Calculated properties

| crystal | space group | system | theory | remark | ΔEf [eV atom⁻¹] | expt. |
|---|---|---|---|---|---|---|
| BO2N | Pmm2 | - | PBE+D4 | doubtful: it includes the strain energy of another functional's geometry | -0.70 | - |
| scotlandite (O3PbS) | - | - | MACE-MPA-0 (machine-learned potential) | - | -1.46 | O3PbS (phase not stated): formation enthalpy -669.9 kJ/mol (298 K) |
| antifluorite Na2S | - | - | DFT-r2SCAN | - | -1.28 | formation enthalpy -365 kJ/mol, or -1.26 eV/atom (298 K, thermochemical tables) |
| InAlSb2 | R3m | - | DFT-PBEsol | - | -0.09 | - |
| SbScSe2Te | R3m | sheet, 1 layer | PET-OMat-S+D3(BJ) (machine-learned potential) | - | -0.73 | - |
| MoTe4Zr | #11 | - | DFT-PBEsol | doubtful: it includes the strain energy of another functional's geometry | -0.50 | - |
| cuprite-type Ag2O | - | - | optB88-vdW | - | -0.20 | formation enthalpy -31 kJ/mol, or -0.107 eV/atom (298 K, Kubaschewski thermochemical tables) |
| CuSe2 | Pnnm | - | DFT-PBE | doubtful: it includes the strain energy of another functional's geometry | -0.02 | formation enthalpy -43.1 kJ/mol (at 298 K, by calorimetry) |
| CN2Ta3 | #44 | - | PET-OMAD-S (machine-learned potential) | - | -0.98 | - |
| ordered Sc0.5Ga0.5N | #166 | - | DFT (LDA) | - | -1.31 | - |
| LuScTaNbO8 | P2 | - | DFT-r2SCAN | doubtful: it includes the strain energy of another functional's geometry | -3.47 | - |
| Ca3Ag3AsP2 | P-6 | - | PET-MAD-S 1.6 (machine-learned potential) | - | -0.88 | - |
| ordered Hf0.5Zr0.5O2 | #11 | - | DFT-PBE | doubtful: it includes the strain energy of another functional's geometry | -3.48 | - |
| C2Zr3 | #167 | - | PET-OMAD-S (machine-learned potential) | - | -0.71 | - |
| HfS2Se2Sn | #6 | - | SevenNet-0+D3(BJ) (machine-learned potential) | - | -1.00 | - |
| Cl10CsKSn4 | #97 | - | DFT-r2SCAN | - | -1.46 | - |
| HfZrTaVTe8 | P2/m | - | PBE+D3(BJ) | - | -0.56 | - |
| WMnCo2P2 | Pmn21 | - | SevenNet-l3i5 (machine-learned potential) | - | -0.58 | - |
| GeLaNbO8Si | #119 | - | WC | doubtful: it includes the strain energy of another functional's geometry | -2.56 | - |
| Ba4Nb2O9 | #176 | - | DFT-PBE | doubtful: it includes the strain energy of another functional's geometry | -3.07 | - |
| NiB | Cmcm | - | DFT-PBEsol | - | -0.30 | formation enthalpy -46 kJ/mol (quoted from thermochemical reference data) |
| D022 Pt3V | #139 | - | PET-OMat-S (machine-learned potential) | - | -0.46 | formation enthalpy -110 kJ/mol (direct synthesis calorimetry at 1473 K) |
| CIY | #12 | - | RPBE | doubtful: it includes the strain energy of another functional's geometry | -0.92 | - |
| Pt2Mo-type MoNi2 | #71 | - | DFT-PBEsol | - | -0.11 | - |